Computed values

Calculations on Nowotny chimney-ladder Mn15Si26 with HSE06+D3 yield an average volume per atom of 11.6 Å³ per atom. When Mn15Si26 (I-42d) is measured, the volume is 12.18 Å³/atom (diffraction).
Calculations on ErPdBi (F-43m) with OFR2 yield an orientation-averaged shear modulus G of 43.4 GPa, an isotropic Young's modulus of 113 GPa, a polycrystalline Poisson's ratio ν of 0.300, an elastic tensor component C11 of 147 GPa, an elastic tensor component C12 of 67.0 GPa and an elastic tensor component C13 of 67.0 GPa. Experimentally, it has a Young's modulus of 110 GPa (half-Heusler, polycrystal, spark plasma sintered, PEM).
Calculations on NaYbP2S6 (P-1) with RPBE yield a magnetic moment of 0.10 μB/atom.
Calculations on CuAu-I-type platinum manganese with r²SCAN yield an average volume per atom of 14.7 Å³ per atom. In experiments on it, the volume is 14.66 Å³/atom (diffraction).
Calculations on CsBiGeS4 (P21/c) with LDA yield an average volume per atom of 26.7 Å³ per atom. Experiment gives CsBiGeS4 (P21/c) a volume of 28.72 Å³/atom (153 K, diffraction).
Calculations on L12 TaRh3 with revPBE yield an average volume per atom of 14.9 Å³ per atom. In experiments on TaRh3 (Pm-3m), the volume is 14.38 Å³/atom (diffraction).
With RPBE, we obtain for orthorhombic palladium diselenide (remark: it relaxed far from the starting structure; the highest of several in any direction) an ωLO(q → 0) of 238 1/cm.
Calculations on 7M-calcium pyrotantalate with r2SCAN+D3 yield a calculated Eg^dir of 3.98 eV.
Calculations on Be4Si2O7(OH)2 (Cmc21) with revTPSS yield an average volume per atom of 9.1 Å³ per atom. In the lab, it shows a volume of 8.94 Å³/atom (diffraction).
Calculations on wolframite nickel(II) tungstate with B3LYP (remark: the highest polar mode's) yield a zone-center TO phonon frequency of 856 1/cm.
With LDA, we obtain for GdAlO3 perovskite (Pnma) a static dielectric constant κ of 19.1. In the lab, it shows a static permittivity of 18 (perovskite, ceramic, at microwave frequency).
With vdW-DF3-opt2, we obtain for xenotime ytterbium orthophosphate an enthalpy of formation of -2.89 eV per atom. As measured, it has a formation enthalpy of -1937 kJ/mol (powder, 298 K, oxide-melt drop solution calorimetry).